Within DFT-LDA, GaN:Ca,Hf (16.7 and 16.7 cat%, respectively), layered hexagonal structure with the layers fixed flat (no applied stress, one SQS realization with cell contents Ga32Ca8Hf8N48) (remark: not checked against measurements) is found to have a unit-cell parameter a of 3.471 Å and a cell parameter c of 4.600 Å.
Within GGA-PBEsol, the layered hexagonal polymorph of AlN (kept unbuckled) with lanthanum on 16.7% of all metal sites (those of one basal plane filled before the adjacent plane is started) (supercell of Al40La8N48, σ_ij = 0 for all components) (remark: not checked against measurements) is found to have a unit-cell parameter a of 3.479 Å and a cell parameter c of 4.479 Å.
polar orthorhombic (Pca21) Hf0.5Zr0.5O2 with Al on 6.25% of the cation sites and compensating vacancies on 1.56% of the O sites ((111) film at +1% biaxial strain, one quasi-random Hf15Zr15Al2O63 cell) was studied in r2SCAN+rVV10 (remark: not checked against measurements), where its unit-cell parameter a equals 5.269 Å, its b-axis length equals 5.033 Å and its cell parameter c equals 5.060 Å.
Within DFT-LDA, perovskite-type SrZrO3 (P21/m film in (001) orientation, strained -2% along both in-plane directions, a ≤ b in the pseudocubic basis) (remark: not checked against measurements) is found to have a cell parameter a of 3.974 Å, a cell length b of 3.974 Å, a unit-cell edge length c of 4.121 Å, a volume per f.u. of 65.08 Å^3, a mean angle subtended at a shared anion by adjacent octahedral cations of 153.3 ° and a largest absolute difference between a cell angle and 90° of 0.4 °.
Within r2SCAN meta-GGA, planar-constrained hexagonal h-GaN with 8.33% of the cations replaced by Y (no applied stress, one SQS realization with cell contents Ga44Y4N48) (remark: not checked against measurements) is found to have a unit-cell parameter a of 3.364 Å and a cell parameter c of 4.755 Å.
polar orthorhombic (Pca21) ZrO2 with La on 6.25% of the cation sites and compensating vacancies on 1.56% of the O sites ((001) film at 0% biaxial strain, one quasi-random Zr30La2O63 cell) was studied in GGA-PBEsol (remark: not checked against measurements), where its unit-cell parameter a equals 5.284 Å, its b-axis length equals 5.076 Å and its cell parameter c equals 5.117 Å.
a rutile cell of 8 TiO2 formula units with 1 Ti replaced with La and 1 H inserted interstitially (most stable configuration found, cell and ions fully relaxed, P1 symmetry, ideal rutile axes (a ≤ b)) was studied in DFT-LDA (remark: not checked against measurements; the rutile cell is partly reconstructed), where its cell parameter a equals 4.864 Å, its cell length b equals 4.940 Å, its unit-cell edge length c equals 2.951 Å, its volume per f.u. equals 35.01 Å^3 and its largest absolute difference between a cell angle and 90° equals 9.1 °.
Within r2SCAN meta-GGA, Ta2Be17 (space group R-3m) is found to have a lattice parameter a (hexagonal setting) of 7.348 Å and a c-axis length of the hexagonal unit cell of 10.684 Å.
Within r2SCAN+rVV10, rock salt AlN with O on 6.25% of the anion sites and compensating vacancies on 2.08% of the cation sites (stress-free, Al47N45O3 cell) (remark: not checked against measurements) is found to have a unit-cell parameter a of 4.030 Å.
polar orthorhombic (Pca21) ZrO2 with Ge on 3.12% of the cation sites (no applied stress, one SQS realization with cell contents Zr31GeO64) was studied in GGA-PBEsol (remark: not checked against measurements), where its unit-cell parameter a equals 5.266 Å, its b-axis length equals 5.042 Å and its cell parameter c equals 5.065 Å.
Measurements on Ga3Ti (I4/mmm) find a = 3.789, c = 8.734 Å (D022). D022-Ga3Ti was studied in r2SCAN meta-GGA, where its a-axis lattice constant equals 3.762 Å and its cell parameter along the c axis equals 8.731 Å.
Within r2SCAN meta-GGA, rock salt Al0.75Sc0.25N with Ge on 12.5% of the cation sites and compensating vacancies on 4.17% of the cation sites (stress-free, one quasi-random Al28Sc12Ge6N48 cell) (remark: not checked against measurements) is found to have a unit-cell parameter a of 4.194 Å.
rutile TiO2 (coherent (100) epilayer on WO2 substrate, SG C2, ideal rutile crystal axes) was studied in DFT-LDA (remark: not checked against measurements; one mode may be slightly unstable), where its cell parameter a equals 4.472 Å, its cell length b equals 4.860 Å, its unit-cell edge length c equals 2.755 Å and its volume per f.u. equals 29.93 Å^3.
Within GGA-PBEsol, zinc blende GaN with Zn on 4.17% of the cation sites and Hf on 4.17% of the cation sites (stress-free, one quasi-random Ga44Zn2Hf2N48 cell) (remark: not checked against measurements) is found to have a unit-cell parameter a of 4.520 Å.
Within r2SCAN meta-GGA, Cr-doped wurtzite AlN with Cr on 33.3% of cation sites (no applied stress, one SQS realization with cell contents Al32Cr16N48) (remark: not checked against measurements) is found to have a unit-cell parameter a of 3.180 Å and a cell parameter c of 4.898 Å.
B-doped wurtzite Al0.67Sc0.33N with B on 12.5% of cation sites (no applied stress, one SQS realization with cell contents Al26Sc16B6N48) was studied in GGA-PBEsol (remark: not checked against measurements), where its unit-cell parameter a equals 3.245 Å and its cell parameter c equals 4.863 Å.
Within DFT-LDA, rutile TiO2 ((101) film strained 25% of the way to the lattice of IrO2, space group P21/c, the ideal rutile cell's axes) (remark: not checked against measurements) is found to have a cell parameter a of 4.564 Å, a cell length b of 4.524 Å, a unit-cell edge length c of 2.921 Å, a volume per f.u. of 30.16 Å^3 and a largest absolute difference between a cell angle and 90° of 0.1 °.
planar-constrained hexagonal h-AlN with 8.33% of the cations replaced by Sc (ε_xx = ε_yy = -3% referred to the wurtzite phase's (0001) plane, one SQS realization, Al44Sc4N48) was studied in r2SCAN meta-GGA (remark: not checked against measurements), where its unit-cell parameter a equals 3.051 Å and its cell parameter c equals 4.629 Å.
polar orthorhombic (Pca21) Hf0.25Zr0.75O2 with uncompensated vacancies on 4.69% of the O sites (stress-free, one quasi-random Zr24Hf8O61 cell) was studied in HSE06 hybrid DFT (remark: not checked against measurements), where its unit-cell parameter a equals 5.257 Å, its b-axis length equals 5.055 Å and its cell parameter c equals 5.053 Å.
lithium- and silicon-codoped wurtzite AlN, with 4.17% and 8.33% of cation sites occupied, respectively (no applied stress, one SQS realization with cell contents Al42Si4Li2N48) was studied in GGA-PBEsol (remark: not checked against measurements), where its unit-cell parameter a equals 3.104 Å and its cell parameter c equals 4.964 Å.
Within r2SCAN+rVV10, zinc- and tin-codoped wurtzite GaN, with 16.7% and 16.7% of cation sites occupied, respectively (no applied stress, one SQS realization with cell contents Ga32Zn8Sn8N48) (remark: not checked against measurements) is found to have a unit-cell parameter a of 3.243 Å and a cell parameter c of 5.270 Å.
titanium-doped, cation-deficient GaN, hexagonal BN-like polymorph with planarity enforced, 12.5% dopant and 4.17% compensating vacancies on cation sites (no applied stress, one SQS realization with cell contents Ga40Ti6N48) was studied in GGA-PBEsol (remark: not checked against measurements), where its unit-cell parameter a equals 3.328 Å and its cell parameter c equals 4.620 Å.
Within r2SCAN+rVV10, (Bi + Ta)-doped rutile TiO2 (8-f.u. cell, Ti sites substituted with 1 Bi and 1 Ta) (lowest-energy arrangement identified, zero stress, space group Cm (No. 8), axes of the ideal rutile cell with a ≤ b) (remark: not checked against measurements) is found to have a cell parameter a of 4.726 Å, a cell length b of 4.726 Å, a unit-cell edge length c of 3.056 Å, a volume per f.u. of 34.10 Å^3 and a largest absolute difference between a cell angle and 90° of 2.8 °.
Within HSE06 hybrid DFT, sodium- and aluminum-codoped wurtzite ZnO, with 16.7% and 16.7% of cation sites occupied, respectively (no applied stress, one SQS realization with cell contents Zn32Na8Al8O48) (remark: not checked against measurements) is found to have a unit-cell parameter a of 3.277 Å and a cell parameter c of 5.211 Å.
wurtzite GaN with Zn on 25% of the cation sites and Nb on 12.5% of the cation sites (stress-free, one quasi-random Ga30Zn12Nb6N48 cell) was studied in r2SCAN+rVV10 (remark: not checked against measurements), where its unit-cell parameter a equals 3.233 Å and its cell parameter c equals 5.217 Å.
Within r2SCAN+rVV10, zinc- and silicon-codoped wurtzite Al0.75Sc0.25N, with 8.33% and 8.33% of cation sites occupied, respectively (no applied stress, one SQS realization with cell contents Al28Sc12Si4Zn4N48) (remark: not checked against measurements) is found to have a unit-cell parameter a of 3.217 Å and a cell parameter c of 5.005 Å.
As measured, CaPtIn2 (Cmcm) has a = 4.396, b = 10.438, c = 7.812 Å (single crystal, single-crystal X-ray diffraction, on the paper's own axes). Within r2SCAN meta-GGA, orthorhombic CaPtIn2 intermetallic (space group Cmcm) (lattice constants a < c < b) is found to have an a-axis lattice constant of 4.423 Å, a b-axis length of 10.471 Å and a cell parameter along the c axis of 7.838 Å.
Within DFT-LDA, Pca2₁ Hf0.5Zr0.5O2 with 6.25% Ga on cation sites, compensated by vacancies on 1.56% of O sites ((001) film, biaxial strain ε = 0%, one quasi-random cation arrangement in a Hf15Zr15Ga2O63 cell) (remark: not checked against measurements) is found to have a unit-cell parameter a of 5.185 Å, a b-axis length of 4.986 Å and a cell parameter c of 5.012 Å.
Pca2₁ Hf0.5Zr0.5O2 with 3.12% Mg on cation sites, compensated by vacancies on 1.56% of O sites ((111) film, biaxial strain ε = 0%, one quasi-random cation arrangement in a Zr16Hf15MgO63 cell) was studied in DFT-LDA (remark: not checked against measurements), where its unit-cell parameter a equals 5.189 Å, its b-axis length equals 5.004 Å and its cell parameter c equals 5.023 Å.
Within r2SCAN meta-GGA, wurtzite AlN with Mg on 8.33% of the cation sites and Ti on 8.33% of the cation sites ((0001) film at -1% biaxial strain, one quasi-random Al40Mg4Ti4N48 cell) (remark: not checked against measurements) is found to have a unit-cell parameter a of 3.119 Å and a cell parameter c of 5.022 Å.
Within DFT-LDA, Y-doped rutile TiO2 with 2 Y replacing Ti and 1 O vacancy per 8 formula units (lowest arrangement found, (110) film clamped to the lattice of SnO2, space group Imm2, the ideal rutile cell's axes a ≤ b) (remark: not checked against measurements; for one orientation of the dopants) is found to have a cell parameter a of 4.675 Å, a cell length b of 4.675 Å, a unit-cell edge length c of 3.197 Å, a volume per f.u. of 34.82 Å^3 and a largest absolute difference between a cell angle and 90° of 4.6 °.
Zr-doped anatase TiO2 (1 Zr replacing Ti per 8 f.u.) ((001) film at -2% biaxial strain, space group P2, the ideal anatase cell's axes a ≤ b) was studied in DFT-LDA (remark: not checked against measurements; its symmetry isn't settled), where its cell parameter a equals 3.693 Å, its cell length b equals 3.693 Å, its unit-cell edge length c equals 9.941 Å, its volume per f.u. equals 33.89 Å^3 and its largest absolute difference between a cell angle and 90° equals 0.7 °.